First-principles data

Compound, Space group, System, Method, Remark, Atomic volume [Å³ per atom], observed
Mg2Hg2Se3Te, R3m, -, DFT (r2SCAN), -, 29.6, -
Zr2AlC, R3m, -, DFT (r2SCAN), -, 17.4, -
Rh5CuAl4, P4/mmm, -, DFT (r2SCAN), -, 13.1, -
YNi4Si, Cmmm, -, hybrid DFT (HSE06), -, 13.3, -
Ga3Sb3Te4Se2, P-1, -, DFT (PBEsol), -, 26.8, -
Cs2AgCl, Cmcm, -, r2SCAN+rVV10, -, 42.6, -
Cs4Na2Li2TeSe3, Fmm2, at 1.5 GPa, DFT (r2SCAN), -, 31.2, -
Au6Sn2BiSb3, Amm2, -, DFT (PBEsol), -, 23.0, -
RuIrGa2, Fm-3m, -, HISS, -, 13.3, -
Ti3V, Cmcm, -, DFT (r2SCAN), -, 16.2, -
Be3ZnTe4, P-43m, -, DFT (r2SCAN), -, 24.1, -
CdHg5S2Se4, P1, under biaxial strain of -1% in the (001) plane, r2SCAN+D3(BJ), -, 27.5, -
ScZn2SbSO5, P1, -, DFT (PBEsol), -, 12.4, -
Ba2HfZrO6, Fm-3m, at 20 GPa, hybrid DFT (HSE06), -, 13.2, -
PtCu, P4/nmm, -, DFT (LDA), -, 12.8, -
CoPdSn4, P4/mmm, -, MACE-MPA-0 (machine-learned potential), -, 21.8, -
TiNiSi4, P4/mmm, under biaxial strain of +0.8% in the (100) plane, SCAN+rVV10, -, 14.6, -
CaNiF6, R-3, +1.5% uniaxial strain along [1-100], DFT (LDA), -, 11.2, -
Mg2SnHg3Se3Te3, Cm, -, DFT (r2SCAN), -, 32.0, -
FePtNi2, F222, -, hybrid DFT (HSE06), -, 12.7, -
RuIrCu, P4/nmm, -, DFT (PBEsol), -, 13.0, -
Au3Zn, P63/mmc, -, vdW-DF3-opt1, -, 16.5, Au3Zn (Cmce): volume 16.26 Å³/atom (diffraction)
GaInSe2, R3m, -, vdW-DF-cx, -, 24.9, -
Ba2YAlO5, Imma, -, DFT (r2SCAN), -, 16.1, -
Nb8Ni3Ru, C2/m, -, PET-OMAD-S (machine-learned potential), -, 15.4, -
V2CrW3Pt6, C2/m, -, PET-OMat-S (machine-learned potential), not the ground state, 14.9, -
Lu2PtAl, Amm2, -, hybrid DFT (HSE06), -, 22.5, -
AlPO4, Cmmm, -, DFT (PBEsol), -, 8.1, AlPO4 (P3121): volume 12.86 Å³/atom (diffraction)
Sr2Ir3Au, R-3m, -, SG4, -, 19.2, -
NbMo4Si, Amm2, uniaxial strain ε = +2% along [001], DFT (PBEsol), -, 15.2, -
KCdSbCl6, P312, -, hybrid DFT (HSE06), -, 31.8, -
ZrTe2Cl2, C2/m, -, vdW-DF3-opt1, -, 27.1, -